Q: What does r2SCANh give for ScB3O6 (space group C2) (remark: without LO-TO splitting)?
A: The highest-frequency Γ mode without LO–TO splitting is 1543 cm-1.

Task: estimate the r²SCAN result for the Mg2VRh5B2 (100) surface (space group P4/mbm).
Answer: γ_surf 2.1 J/m2

Q: What does r2SCAN+rVV10 give for Rb2SnO2 (space group P2_12_12_1)?
A: The cell volume per atom is 24 Å3/atom.
Measurements on it find a volume of 24.10 Å³/atom (diffraction).

Q: What does r2SCAN+rVV10 give for the thallium hexafluoroantimonate (10-10) surface (space group R-3m)?
A: The γ_surf is 0.2 J/m2.

Task: estimate the G₀W₀@r2SCAN result for cubic SrTiO3 (space group Pm-3m).
Answer: calculated smallest direct gap from G₀W₀, neglecting the electron–hole interaction 4.02 eV

Task: estimate the r2SCAN+rVV10 result for Sb2SeCl (space group R-3m).
Answer: bulk modulus 25 GPa

Task: estimate the r2SCAN+rVV10 result for Sb(N3)Cl4 (space group P21/c).
Answer: shear elastic modulus 4 GPa and modulus of elasticity in tension 12 GPa

Q: What does r²SCAN give for the Mn4FeAl5 (105) surface (space group P4/mmm)?
A: The γ_surf is 1.6 J/m2.

Task: estimate the Boltzmann equation in r2SCAN result for cubic perovskite barium stannate.
Answer: off-diagonal fraction κ_OD/κ_L at 300 K (BTE, r2SCAN) 4.00 %, κ_L,max/κ_L,min at 300 K (r2SCAN, BTE) 1.00, smallest principal value of the lattice thermal conductivity tensor at 300 K calculated with the r²SCAN functional 8.45 W/(m·K), mean relative phonon linewidth at 300 K (BTE, r2SCAN) 2.30 % and Tr(κ_L)/3 at 300 K from DFT (r2SCAN) and the Boltzmann transport equation 8.45 W/(m·K)
Experimentally, BaSnO3 (Pm-3m) has a thermal conductivity of 9.7 W/(m K) (cubic, ceramic, 298 K).

Q: What does HSE06 give for CdSnSbP (space group Cc)?
A: The phonon thermal conductivity along a at 300 K from the BTE with HSE06 force constants is 7.10 W/(m·K), the lattice thermal conductivity along the b axis at 300 K from the Boltzmann transport equation with HSE06 is 6.58 W/(m·K), the HSE06 κ_ph(300 K) along the crystallographic c axis from the Peierls–Boltzmann equation is 7.00 W/(m·K), the thermal-conductivity-weighted median phonon mean free path at 300 K from HSE06 BTE calculations is 231.0 nm, the average lattice thermal conductivity without isotope scattering at 300 K from the Boltzmann transport equation using HSE06 is 7.20 W/(m·K) and the τ_4ph⁻¹/τ_tot⁻¹ for heat-carrying phonons at T = 300 K (HSE06, Boltzmann equation) is 13.0 %.

Q: What does r²SCAN give for Zn3Sb2 (space group P-4m2)?
A: The ΔH_f is 0.0 eV per atom.
When Zn3Sb2 (phase not stated) is measured, the formation enthalpy is -30.5 kJ/mol (298 K).

Q: What does r2SCAN+rVV10 give for the Zn3In2Te6 (131) surface (space group C2) (remark: may be polar)?
A: The γ_surf is 0.5 J/m2.

Q: What does G₀W₀@r2SCAN give for Hf7N8 (space group P-1)?
A: The G0W0 electron lifetime at 2 eV is 7.5 fs, the electron inelastic mean free path λ at 2 eV in the G0W0 approximation is 3.9 nm, the electron inelastic mean free path λ at 5 eV in the G0W0 approximation is 0.7 nm, the G0W0 hole lifetime at 2 eV is 5.4 fs and the hole λ_inel (2 eV, G₀W₀) is 3.0 nm.

Task: estimate the Boltzmann equation in r2SCAN, with Si's mass set to 72.6 result for Ga2SiO5 (space group P-1) (temperature: 300, grain: 20, mass of: Si, mass: 72.6).
Answer: mean LTC at 300 K and 20 nm grain size from BTE calculations with the r2SCAN meta-GGA after changing one element's atomic mass 2.88 W/(m·K)

Q: What does r2SCAN+rVV10 give for the half-Heusler TiFeSb (331) surface?
A: The γ_surf is 1.9 J/m2.

Task: estimate the r2SCAN+rVV10 result for the silicon diselenide (110) surface (space group I-42d).
Answer: ionization potential 6.4 eV